Simulation summary

DFT (PBEsol) gives Ti2AlN in P63/mmc a volume of 12.9 Å³ per atom. HSE06 hybrid DFT predicts that LaGeNO2 in Imma has a volume of 11.4 Å³ per atom. r2SCAN+rVV10 predicts that 2H-CdI2 in #164 (remark: without LO-TO splitting) has a top optical phonon of 135 cm⁻¹. PET-OMAD-S (machine-learned potential) predicts that Cs2Sb2STe2Se in #1 (remark: without LO-TO splitting) has a top optical phonon of 330 cm⁻¹. rigid-ion Morse (force field) gives BaSr2MgSi2O8 in #164 a volume of 13.6 Å³ per atom. vdW-DF predicts that CsKGeCl6 in #216 has a volume of 29.3 Å³ per atom. MN15-L predicts that CSi7 in #38 has a density of states within about 0.2 eV of the Fermi level of 0.047 states/eV per atom. GFN1-xTB (tight binding) predicts that GeBi2Te4 in #166 has a lowest optical phonon at the zone centre (negative if imaginary) of -149.6 cm⁻¹. r2SCAN meta-GGA gives η-AuSn4 in Ccce a lattice constant a of 6.490 Å, a lattice constant b of 12.03 Å, a lattice constant c of 6.533 Å, a density of 8.747 g/cm³, a mean distance to the nearest neighbour of 2.891 Å and a mean distance from Au to its 8 nearest neighbours of 2.896 Å. Experimentally, AuSn4 (Ccce) has a = 6.516 Å (298 K, Bond X-ray diffractometry, on the paper's own axes). Experimentally, AuSn4 (Aea2) has a density of 8.931 g/cm³ (297.8 K, specific gravity of alloy at this composition). PBEsol+D3(BJ) predicts that gallium aluminum nitride (Ga2AlN3) in #119 has a computed band gap of 2.54 eV. As measured, Ga2AlN3 (alloy, P63mc) has a band gap of 4.09 eV (film, photoluminescence peak). DFT (PBEsol) gives Cd2Zn3S3Te2 in #160 a bulk modulus of 56 GPa. r2SCAN meta-GGA predicts that strontium calcium selenide (SrCaSe6) in #81 has a mean electron mass of 0.60 electron masses. r2SCAN meta-GGA predicts that L21 TiFe2Sn (remark: doubtful: the run may have ended in a false, metastable or unconverged electronic or spin state) has a density of 8.601 g/cm³, a mean distance to the nearest neighbour of 2.594 Å, a lattice constant a of 5.990 Å and a mean distance from the Fe site to its 8 nearest neighbours of 2.594 Å. Experiment gives it a = 6.074 Å (diffraction). DFT (PBEsol) gives In4AlP4As in #44 (+1.5% (010) biaxial strain) (remark: without LO-TO splitting) a top optical phonon of 379 cm⁻¹. r2SCAN meta-GGA predicts that D022 TaAl3 in #139 (+1.5% shear deformation between [100] and [001]) has a mean distance to the nearest neighbour of 2.711 Å, a shortest distance from Ta to its first shell of neighbours of 2.712 Å and a longest distance from Ta to its first shell of neighbours of 2.886 Å. EAM (force field) predicts that intermetallic AuCu5 in #189 has a volume of 12.8 Å³ per atom. r2SCAN meta-GGA gives magnesium vanadium germanide (MgVGe) in #129 (P = 4 GPa) (remark: without LO-TO splitting) a top optical phonon of 311 cm⁻¹. r2SCAN+D3(BJ)-ATM predicts that CdMgS2 in Pmn21 (+1.2% uniaxial strain along [001]) has an energy relative to the unstrained cell of 0.310 meV/atom and a uniaxial stress, positive in tension of 0.358 GPa. r2SCAN meta-GGA gives Ag2HgSiSe4 in #31 (same cell size and shape as Ag2HgSiS4) a mean distance to the nearest neighbour of 2.351 Å and a mean distance from the Se site to its first shell of neighbours of 2.246 Å. r2SCAN meta-GGA gives intermetallic FeRh2In in #123 (-1.5% uniaxial strain parallel to [100]) a lowest optical phonon at the zone centre (negative if imaginary) of 132.3 cm⁻¹. PET-MAD-S 1.6 (machine-learned potential) gives intermetallic Ba2SrSc in #99 a bulk modulus of 12 GPa. DFT (PBEsol) gives HgCdSTe in #156 a bulk modulus of 48 GPa. MEAM (force field) predicts that L12 FePt3 in Pm-3m (+0.8% biaxial strain in the (001) plane) (remark: not the ground state) has a volume of 14.3 Å³ per atom. Experiment gives unstrained FePt3 (Pm-3m) a volume of 14.42 Å³/atom (diffraction). DFT (PBEsol) gives MgZnSSe in #186 (P = 4 GPa) (remark: without LO-TO splitting) a top optical phonon of 385 cm⁻¹. rMS-RPBEl predicts that scandium nitride (Sc2N) in #186 has a computed band gap of 0.00 eV. DFT (PBEsol) gives iron nickel telluride (FeNi2Te4) in #12 (P = 7.5 GPa) a volume of 18.0 Å³ per atom. SG4 predicts that intermetallic Ag6Al in #12 has a volume of 16.4 Å³ per atom. r2SCAN0 predicts that SnGeSi6 in #8 has an energy of mixing from SnSi3 and GeSi3 in the C2/m structure of 0.061 meV/atom. r2SCAN+D3(BJ) gives Fr2KI3 in P-3m1 a computed band gap of 4.16 eV. WC+SOC predicts that niobium sulfide (NbS) in #187 (+1% (10-10) biaxial strain) has a density of states within about 0.2 eV of the Fermi level of 0.649 states/eV per atom and a mean Fermi velocity of 5.509 10⁵ m/s. SevenNet-0 (machine-learned potential) gives Ca2PtAuP2 in P-6m2 an energy of formation of -1.01 eV per atom. DFT (PBEsol) gives Be2ZnCdSe4 in I-4 a static permittivity of 9.6.